Compound; Symmetry; Case; lab value; Functional; Remark; Result
Ti5Ga2N3; R-3m; -; -; DFT-r2SCAN; -; "ρ_calc 5.72 g/cm^3; E_compound − E_competing phases 13 meV/atom; E_coh per atom 5.79 eV per atom; N(EF) 0.56 per eV per atom"
AlKH4; C2/c; -; -; DD-RSH-CAM; -; calculated bandgap 7.59 eV
MnMg2As2; P-3m1; -; -; DFT-r2SCAN; -; "largest atomic magnetic moment 4.50 μB; magnetization 0.00 T; energetic preference for ferromagnetism over the lowest-lying alternative ordering -14 meV per magnetic atom"
MnCl3; Fddd; -; -; DFT-r2SCAN; -; E_form -1.35 eV per atom
CrVO4-type VPO4; -; -; volume 10.65 Å³/atom (diffraction); r²SCAN+U+rVV10; -; volume per atom 10.6 Å³/atom
Ca2SrH4Te; P3m1; -; -; DFT-r2SCAN; -; total magnetic moment per atom 0.00 μB/atom
SnMn3; Cmcm; -; -; DFT-r2SCAN; -; "ρ_calc 7.09 g/cm^3; E_compound − E_competing phases 21 meV/atom; E_coh per atom 3.27 eV per atom; N(EF) 0.87 per eV per atom"
Pd3RbO6; Cm; -; -; HSE06+D3; -; E_form -0.51 eV per atom
B11 TiAg; P4/nmm; -; TiAg (P4/mmm): volume 17.17 Å³/atom (diffraction); DFT-r2SCAN; -; volume per atom 17.1 Å³/atom
PbO; P-43m; -; -; r²SCAN+rVV10; -; total magnetic moment per atom 0.00 μB/atom
Au2Pt2Gd; Cmmm; -; -; DFT-r2SCAN; -; volume per atom 18.1 Å³/atom
Ru3Pa2Si; R-3m; -; -; DFT-PBEsol; -; total magnetic moment per atom 0.00 μB/atom
GaAu2Dy; P21/c; -; -; DFT-PBE; -; E_form -0.70 eV per atom
Co2H; Pnnm; transition: Curie; -; PBE linear response; -; "paramagnetic Curie temperature θp from linear-response theory 1836 K; linear-response magnon bandwidth W 1027 meV"
TiSbTe2; P-3m1; -; -; r²SCAN+D4; -; "ρ_calc 6.02 g/cm^3; E_compound − E_competing phases 30 meV/atom; N(EF) 0.41 per eV per atom"
GdAs; Fm-3m; -; -; DFT-PBE; -; "ρ_calc 7.54 g/cm^3; E_compound − E_competing phases -333 meV/atom; E_coh per atom 4.87 eV per atom; N(EF) 0.09 per eV per atom"
Ni2Ag15O3; P-3m1; -; -; DFT-r2SCAN; -; "ρ_calc 9.68 g/cm^3; E_compound − E_competing phases 15 meV/atom; E_coh per atom 3.31 eV per atom; N(EF) 0.29 per eV per atom"
CsHSO4; P1; -; -; DFT-r2SCAN; -; total magnetic moment per atom 0.00 μB/atom
SnSb2Te4; R-3m; -; -; DFT-PBE; -; total magnetic moment per atom 0.00 μB/atom
Cu2K2Te5; Cmcm; -; -; r²SCAN+rVV10; -; calculated bandgap 0.00 eV
MnNbSbO6; P312; -; -; r²SCAN+U; -; calculated bandgap 2.11 eV
MnCoSi2N4; P2221; element: Mn; -; r²SCAN+U+V (U and V by linear response); -; band gap calculated with r²SCAN+U+V 3.38 eV
Be5Mn; F-43m; double counting: fixed, kelvin: 600; -; PBEsol+DMFT at 600 K with a fixed double counting, paramagnetic; -; "paramagnetic DMFT band gap 0.0 eV; DMFT persistent local moment 2.2 μB; instantaneous local moment (DFT+DMFT) 2.64 μB"
CuCsF6; R-3; -; -; DFT-r2SCAN; -; "ρ_calc 3.94 g/cm^3; E_compound − E_competing phases 24 meV/atom; E_coh per atom 2.88 eV per atom"
K2AgBi; P63/mmc; -; K2AgBi (C2221): volume 35.01 Å³/atom (diffraction); r²SCAN+rVV10; -; volume per atom 33.5 Å³/atom
PrYFe4; F-43m; -; -; DFT-r2SCAN; -; E_form 0.13 eV per atom
TlNaTe2; P63/mmc; -; -; r²SCAN+rVV10; -; "ρ_calc 5.68 g/cm^3; E_coh per atom 2.61 eV per atom; N(EF) 0.062 per eV per atom"
Mn6Ni16Ge7; Fm-3m; -; -; DFT-r2SCAN; -; "largest atomic magnetic moment 4.03 μB; magnetization 0.00 T; spin polarization ratio at the Fermi energy (absolute value) 0.0 %; energetic preference for ferromagnetism over the lowest-lying alternative ordering -18 meV per magnetic atom"
TaTlK2Te4; I-42m; temperature: 300, carriers: holes, doping: 19; -; DFT-r2SCAN; -; "DP constant for holes 1.0 eV; high-frequency dielectric constant ε∞ used in the AMSET calculation 6.4"
RhBaNaH6; F-43m; -; -; DFT-r2SCAN; -; "ΔE for H2 release 1.41 eV per molecule; mass loss as H2 in the first decomposition step 1.12 %"
Co4LuB4; P42/n; -; -; DFT-r2SCAN; the magnetic order is undecided; total magnetic moment per atom 0.00 μB/atom
RhUC2; P4/nmm; -; -; DFT-r2SCAN; -; "largest atomic magnetic moment 1.41 μB; magnetization 0.00 T; spin polarization ratio at the Fermi energy (absolute value) 0.0 %; energetic preference for ferromagnetism over the lowest-lying alternative ordering -24 meV per magnetic atom"